CuSbCl2I2 (P3m1, no. 156), at 3 GPa by PBE+D3+U -> volume 25.8 Å³/atom
ordered W0.5Mo0.5Co3 (P4/mmm, no. 123) by DFT-PBE (remark: doubtful) -> volume 11.5 Å³/atom
gamma-TeO2, +1.6% uniaxial strain along [100] by DFT-PBE -> volume 17.0 Å³/atom; vs experiment: unstrained TeO2 (P212121): volume = 15.23 Å³/atom (diffraction)
HfSiO4 (Cmmm, no. 65) by AM05 -> volume 10.2 Å³/atom; vs experiment: HfSiO4 (I41/amd): volume = 10.73 Å³/atom (diffraction)